Ge4SSe2Te in Cmmm, No. 65 by HISS -> calculated electronic band gap 0.22 eV
Hf2ZrN in Cmmm, No. 65, uniaxial strain ∥ [010]: -1.2% by HSE06 hybrid DFT -> average DOS within approximately ±0.2 eV of the Fermi level 0.312 states/eV per atom, average vF 5.148 10⁵ m/s, ΔE vs. the undeformed cell 1.828 meV/atom, uniaxial tensile stress (negative in compression) -2.761 GPa
SrAl2P2 in R-3m, No. 166, at the lattice parameters of SrIn2P2 by r2SCAN meta-GGA -> calculated Eg (direct) 0.894 eV
Cd5S4Se in I-4, No. 82 by DFT-LDA -> average volume per atom 25.0 Å³/atom
pyrite-type SiO2 in Pa-3 by DFT (PBEsol) -> calculated Eg (direct) 4.354 eV [experiment: SiO2 (P42/mnm): optical gap 8.75 eV (single crystal, 290 K, optical absorption threshold)]
SnHfSi2O8 in Cmmm, No. 65, at the lattice parameters of SnGeSi2O8 by r2SCAN meta-GGA -> calculated electronic band gap 4.33 eV
PdCo2Sn4 in R-3m by r2SCAN meta-GGA -> calculated electronic band gap 0.00 eV
Mg2Hg2SeTe3 in P-4m2, No. 115 by r2SCAN meta-GGA -> CBM effective mass 0.11 mₑ
CaPtCu2 in R3m, No. 160, at the lattice parameters of CaNiCu2 by PET-OMat-S (machine-learned potential) (remark: without LO-TO splitting) -> ω_max(Γ) 274 cm⁻¹
TiAuIn2 in P4/mmm, No. 123 by r2SCAN+rVV10 -> average DOS within approximately ±0.2 eV of the Fermi level 0.540 states/eV per atom, average vF 4.475 10⁵ m/s
CaAlIn5 in P4/mmm, No. 123 by HSE06 hybrid DFT -> average DOS within approximately ±0.2 eV of the Fermi level 0.335 states/eV per atom
Rb2VF4 in I4/mmm, +1% biaxial strain in the (001) plane by EV93 -> calculated electronic band gap 1.76 eV